Formula & Space group & System & measured & Theory & Remark & Average volume per atom [A^3/atom] \\
\hline
barium scandium tantalum oxide Ba$_{2}$ScTaO$_{6}$ & P4/mmm & - & - & SevenNet-l3i5 (machine-learned potential) & - & 14.5 \\
gallium aluminum nitride Ga$_{2}$AlN$_{3}$ & R3 & - & - & PBE & - & 11.4 \\
CoPd & P-6m2 & - & - & EAM (force field) & - & 13.2 \\
cubic perovskite BaTiO$_{3}$ & - & -3% axial strain in the [111] direction & unstrained BaTiO3 (Pm-3m): volume 13.14 Å³/atom (298 K, diffraction) & PBEsol & - & 12.3 \\
Al1 As1 Bi1 In1 & Pmm2 & - & - & PBEsol+D3 & - & 29.7 \\
strontium zinc germanide SrZn$_{2}$Ge$_{2}$ & I4/mmm & - & - & BLYP & - & 22.8 \\
sodium tin arsenide NaSn$_{2}$As$_{2}$ & R-3m & +2.4% axial strain in the [1-100] direction & unstrained NaSn2As2 (R-3m): volume 25.55 Å³/atom (diffraction) & LDA & - & 24.9 \\
ordered Hf$_{0.4}$Ti$_{0.6}$N & R-3m & +2% axial strain in the [0001] direction & - & PBEsol & - & 10.3 \\
Pb2ZrNbO6 & P4/mmm & - & - & PBE & - & 14.2 \\
ordered In$_{0.75}$Al$_{0.25}$P & R3m & +1% biaxial strain parallel to (0001) & - & PBEsol & - & 24.4 \\
zinc gallium aluminum oxide Zn$_{2}$GaAl$_{3}$O$_{8}$ & R-3m & - & - & PBEsol & - & 9.7 \\
Suzuki phase Na$_{6}$MnCl$_{8}$ & - & - & volume 23.59 Å³/atom (diffraction) & r2SCAN & - & 22.8 \\
TiTaSi2 & Pmm2 & - & - & PBEsol & - & 14.9 \\
GeTi3O8 & P312 & -1.5% uniaxial strain along [0001] & - & rigid-ion Morse (force field) & doubtful & 22.5 \\
Cu1 N2 Si1 & Pna2$_{1}$ & P = 2.5 GPa & - & PBE & - & 10.2 \\
3C-SiC & F-43m & -0.5% axial strain in the [001] direction & unstrained SiC (F-43m): volume 10.35 Å³/atom (diffraction) & PET-OMAD-S (machine-learned potential) & - & 10.3 \\